ZrMoN2 (Pmmn)
functional: DFT-HSE06
remark: doubtful: it includes the strain energy of another functional's geometry
formation energy: -0.97 eV per atom

BaMgPdCd (R3m)
functional: r2SCAN+SOC
formation energy: -0.45 eV per atom

TaAgPtZn (I-4m2)
functional: PET-OMat-S (machine-learned potential)
formation energy: -0.16 eV per atom

Hf2ZrSnSe8 (C2/m)
functional: vdW-DF-C09
remark: doubtful: it includes the strain energy of another functional's geometry
formation energy: -1.10 eV per atom

beta-diniobium nitride
functional: rSCAN
remark: doubtful: it includes the strain energy of another functional's geometry
formation energy: -1.10 eV per atom
lab value: formation enthalpy -255.6 kJ/mol, or -0.8832 eV/atom (298.15 K, combustion bomb calorimetry)

Sr2Ga2O5 (C2/m)
functional: r2SCAN+D3(BJ)-ATM
formation energy: -2.53 eV per atom

Ba2GaNbO6 (Fm-3m)
functional: DFT (LDA)
remark: doubtful: it includes the strain energy of another functional's geometry
formation energy: -3.06 eV per atom

Cs2Rb2AuBr3 (Cmmm)
functional: DFT-PBEsol
formation energy: -1.42 eV per atom